optB88-vdW run on Nb2C (space group P-3m1) finished: cell volume per atom = 14.2 Å3/atom
r2SCAN+rVV10 run on HfSnSSe3 (space group P3m1), at 1.5 GPa finished: cell volume per atom = 24.0 Å3/atom
optPBE-vdW run on Ti3Cu2 (space group I4/mmm), at 2 GPa finished: cell volume per atom = 14.8 Å3/atom
HSE06 run on CuMgPtSb (space group F-43m) finished: theoretical energy gap = 0.00 eV
LDA run on Cu3Au-type NiPt3 finished: electronic DOS in a window of about ±0.2 eV centered on the Fermi energy = 1.599 states/eV per atom, average electron speed at the Fermi level = 3.077 10⁵ m/s, spin polarisation near the Fermi level = -34.59 %, largest single-site spin moment (m_max) = 0.521 Bohr magnetons
HSE06 run on Ru2O3 (space group C2/c), on the lattice of Nb2O3 finished: electronic DOS in a window of about ±0.2 eV centered on the Fermi energy = 0.143 states/eV per atom
r2SCAN+rVV10 run on PdTeBr2 (space group P21/m) (remark: doubtful: it includes the strain energy of another functional's geometry) finished: ΔHf = -0.58 eV per atom
PBEsol run on Rb6H4IBr (space group C2/m) finished: Debye temperature ΘD from the average sound velocity = 155.9 K
PBEsol run on YVOSe2 (space group C2/m), at 5 GPa finished: cell volume per atom = 16.4 Å3/atom
PET-MAD-S 1.6 (machine-learned potential) run on InGa2BAs4 (space group R3m), -2.4% biaxial strain in the (0001) plane finished: energy difference ΔE with respect to the unstrained lattice = 11.64 meV atom⁻¹, average in-plane stress (tensile positive) = -3.719 GPa
PBEsol run on Pd6In3Tl2Ga (space group Cmmm) finished: B0 = 127 GPa
HSE06 run on La2AuZn (space group Pm) finished: electronic DOS in a window of about ±0.2 eV centered on the Fermi energy = 0.663 states/eV per atom, average electron speed at the Fermi level = 3.371 10⁵ m/s
MACE-MPA-0 (machine-learned potential) run on B2 MnPd (space group Pm-3m), -2.4% biaxial strain in the (001) plane (remark: not the ground state; without LO-TO splitting) finished: highest Γ-point phonon frequency = 195 cm-1
PBEsol+DMFT run on MoZrSnSe6 (space group R3) finished: largest paramagnetic-state d-shell local moment at long times = 0.497 Bohr magnetons, maximum equal-time d-shell moment = 1.922 Bohr magnetons
HSE06 run on Rb2NaAlF6 (space group P-3m1) finished: ΔHf = -3.25 eV per atom
r2SCAN run on Ca8SnGeP2 (space group I4/mmm) finished: electronic DOS in a window of about ±0.4 eV centered on the Fermi energy = 0.361 states/eV per atom
r2SCAN+D3(BJ) run on ZrS2 (space group P63mc) finished: theoretical energy gap = 1.28 eV; vs experimental value: ZrS2 (1T octahedral layered, P-3m1): band gap = 1.68 eV
r2SCAN+rVV10 run on SrOCl (space group C2/m) (remark: doubtful: it includes the strain energy of another functional's geometry) finished: ΔHf = -2.51 eV per atom
AM05 run on Ba2SrGa2 (space group P-3m1) finished: cell volume per atom = 37.0 Å3/atom
r2SCAN run on YLuZr (space group P3m1) finished: ρ0λ within the basal plane = 12.04 10⁻¹⁶ Ω m², (ρλ)_c = 20.65 10⁻¹⁶ Ω m²
r2SCAN+rVV10 run on YInF4 (space group C2/c) finished: ΔHf = -3.54 eV per atom
r2SCAN+rVV10 run on ZnWS4 (space group P2/c) finished: ΔHf = -0.55 eV per atom
r2SCAN+D4 run on KH2N (space group P21/m) finished: theoretical smallest direct gap = 2.793 eV
r2SCAN run on ZrS (space group P-62m) finished: density = 5.160 g cm⁻³, average nearest-neighbour interatomic distance = 2.514 Å, unit cell dimension a = 6.337 Å, unit-cell parameter c = 3.422 Å, mean bond length between the S site and its 5 nearest neighbours = 2.574 Å
HSE06 run on MgZnO2 (space group P4/mmm), +1% uniaxial strain along [110] finished: theoretical energy gap = 3.39 eV; vs experimental value: Mg0.5Zn0.5O (alloy): band gap = 4.5 eV (film, metastable solid solution)
PET-OMAD-S (machine-learned potential) run on ScBiO4 (space group Cmmm) finished: B0 = 153 GPa
LDA run on ZnIn3PTe3Se (space group P1) finished: orientationally averaged effective hole mass (harmonic average) = 0.152 m₀
HISS run on Zr2Pt2GaAs (space group I-42d), on the lattice of Zr2Pt2GaSb finished: theoretical smallest direct gap = 1.435 eV
BEEF-vdW run on Sr2Cd3O5 (space group Cmmm) finished: theoretical energy gap = 0.00 eV
PET-MAD-S 1.6 (machine-learned potential) run on ZnHgS2 (space group I-42d) finished: G_VRH = 21.40 GPa, Young's modulus (Voigt–Reuss–Hill average) = 57.76 GPa, C11 = 82.02 GPa, C12 = 56.75 GPa, C13 = 55.42 GPa, C33 = 77.28 GPa
r2SCAN+D3(BJ) run on CrCuSi2Te6 (space group R3) finished: ΔHf = -0.14 eV per atom
r2SCAN run on Cs3RbTe2 (space group P-4m2), -0.75% biaxial strain in the (001) plane finished: wavenumber of the lowest-lying optical phonon at the Brillouin zone centre (negative if imaginary) = 36.88 cm-1, average high-frequency dielectric constant = 3.283, mean long-wavelength refractive index = 1.812, optical birefringence (extraordinary minus ordinary) = 0.004